Within PET-OMat-S (machine-learned potential), ordered Ge0.125Sn0.875 in P-43m (uniaxial strain ∥ [110]: -1.6%) is found to have a strain energy of 1.696 meV atom⁻¹ and a longitudinal stress in uniaxial tension (+) or compression (−) of -0.937 GPa.

Sb1 Sc1 Se2 Te1 in R3m was studied in PBE+D3(BJ), where its ΔEf equals -0.85 eV per atom.

Cr1 Hf2 N4 Ti1 in P2/m (under biaxial strain of +1% in the (100) plane) was studied in GGA-PBE, where its maximum first-shell bond length around nitrogen equals 2.240 angstrom and its out-of-plane strain normal to (100) equals -0.756 %.

Within GGA-PBE, Mn3Co in Cmmm (remark: doubtful) is found to have a net spin moment of 0.87 μB per atom.

Within GFN1-xTB (tight binding), Mo4 S3 Se4 Te1 in Cm (uniaxial strain ∥ [010]: -1.6%) is found to have an electron effective mass m* of 0.82 m0.

Cu1 Fe1 in P-6m2 (under biaxial strain of -1% in the (10-10) plane) was studied in MACE-MPA-0 (machine-learned potential), where its strain energy equals 1.442 meV atom⁻¹ and its average in-plane stress (tensile positive) equals -1.983 GPa.

Within r²SCAN, ordered Ge1.5Si1.5N4 in Imm2 (under biaxial strain of +1% in the (001) plane) is found to have a cell length a of 5.688 angstrom, a lattice parameter b of 5.713 angstrom, a length of lattice vector c of 7.918 angstrom, a D_calc of 5.346 g/cc, a nearest-neighbor distance averaged over all atoms of 1.860 angstrom and a shortest N–neighbor distance in the first coordination shell of 1.797 angstrom.

In2 N1 Sb1 in R3m (uniaxial strain ∥ [11-20]: -1.5%) was studied in PET-OMat-S (machine-learned potential), where its strain energy equals 0.179 meV atom⁻¹ and its longitudinal stress in uniaxial tension (+) or compression (−) equals -0.166 GPa.

Ge2 Se8 Sn1 Zr1 in Pmm2 was studied in PBE+D3(BJ), where its ΔEf equals -0.36 eV per atom.

Cu3 Ge1 O4 in Cm (lattice fixed to that of Sn3GeO4) was studied in rVV10, where its net spin moment equals 0.03 μB per atom.

Within SevenNet-0 (machine-learned potential), As1 B2 P1 in P-4m2 is found to have an elastic modulus C44 of 81.82 GPa, a νH of 0.320, a Vickers hardness HV from an empirical formula of 8.992 GPa, a polycrystalline longitudinal sound velocity of 7.378 km/s, a polycrystalline transverse sound velocity of 3.800 km/s and an elastic-constant Debye temperature TD of 541.0 K.

In experiments on ZrTiO4 (alloy, Pbcn), the formation enthalpy is -2024 kJ/mol (298.15 K, oxide-melt solution calorimetry). ordered Zr0.5Ti0.5O2 in P2_1 was studied in MACE-MPA-0 (machine-learned potential), where its ΔEf equals -3.30 eV per atom.

Within MACE-MPA-0 (machine-learned potential), S8 Sn3 Ti1 in R-3m (remark: without LO-TO splitting) is found to have a highest optical phonon frequency at Γ of 320 1/cm.

Within GGA-PBE, Al1 Cu3 Pt1 in R3m is found to have a density of states within about 0.2 eV of the Fermi energy of 0.383 states/eV per atom, an orientationally averaged unscreened plasma frequency of 6.542 eV, an in-plane Drude plasma frequency of 7.072 eV, a Drude plasma energy ħω_p along the c axis of 5.325 eV, an orientation-averaged ρλ product of 8.892 10⁻¹⁶ Ω m² and an in-plane ρ0 × λ (⊥ c) of 7.459 10⁻¹⁶ Ω m².

Within GGA-PBEsol, B1 Li1 O2 in I-42d (uniaxial strain ∥ [001]: -1.5%) (remark: doubtful: the pseudopotential, basis or grid may have caused an error) is found to have a wavenumber of the lowest-lying optical phonon at the Brillouin zone centre (negative if imaginary) of 287.6 1/cm.

A 2D form of ordered AlTe0.5Se0.5 was studied in PET-OMAD-S (machine-learned potential), where its mean 2D Young's modulus equals 56.52 N/m.